Task: estimate the LDA result for BiV6Sb (P-6m2).
Answer: DOS within ~0.2 eV of EF 0.906 states/eV per atom

Q: What does PBEsol give for Cu7MgO8 (Pm)?
A: The V/N is 11.2 Å³ per atom.

Task: estimate the HSE06@PBE result for InAlO3 (R32) (-4.5% biaxial strain in the (0001) plane).
Answer: calculated minimum direct band gap 4.885 eV

Q: What does r2SCAN give for SnAl2PbO6 (I-42m)?
A: The V/N is 10.5 Å³ per atom.

Q: What does PBE+D3(BJ) give for SnCdO2 (Pm)?
A: The ΔEf is -1.13 eV per atom.

Task: estimate the r2SCAN result for CuAu-I ordered GaInAs2 (P-4m2).
Answer: density ρ 5.437 g/cm³, average nearest-neighbor distance 2.518 angstrom, lattice parameter a 4.156 angstrom, cell parameter along the c axis 5.912 angstrom and average distance from the As site to its 4 nearest neighbors 2.552 angstrom

When unstrained RhSb3 (Im-3) is measured, the volume is 24.59 Å³/atom (diffraction).
Task: estimate the revTPSS result for skutterudite RhSb3 (under biaxial strain of -1.2% in the (001) plane).
Answer: V/N 24.3 Å³ per atom

Q: What does rVV10 give for Pb4NF4Cl (Cm) (remark: without LO-TO splitting)?
A: The maximum zone-center phonon frequency (no LO-TO splitting) is 555 1/cm.

Task: estimate the SevenNet-0 (machine-learned potential) result for Co5Ir (Amm2).
Answer: V/N 11.4 Å³ per atom

Task: estimate the PBE+U result for MoFe6Sr4O16 (Fmm2).
Answer: ΔEf -2.26 eV per atom

Task: estimate the rSCAN result for BiSbS3 (R3m) (at 8 GPa).
Answer: DOS within ~0.2 eV of EF 0.200 states/eV per atom

Q: What does PBE give for MoTaN2 (P3m1)?
A: The DOS within ~0.2 eV of EF is 0.642 states/eV per atom and the Fermi velocity averaged over the Fermi surface is 2.853 10⁵ m/s.

Task: estimate the MACE-MPA-0 (machine-learned potential) result for ZrGeO4 (Pmmm).
Answer: softest optical mode frequency at q = 0 (negative if unstable) 47.06 1/cm

In the lab, Bi2Se3 (R-3m) shows a band gap of 0.27 eV (tetradymite, 298 K).
Task: estimate the r2SCAN+D3(BJ) result for paraguanajuatite (Bi2Se3).
Answer: calculated minimum direct band gap 0.396 eV

Q: What does rev-vdW-DF2 give for Ge2InGaTe5 (P3m1)?
A: The V/N is 28.2 Å³ per atom.

Task: estimate the PBE result for tetragonal Ruddlesden-Popper Hf2Sr3O7 (uniaxially strained by +1.2% along [110]).
Answer: V/N 15.0 Å³ per atom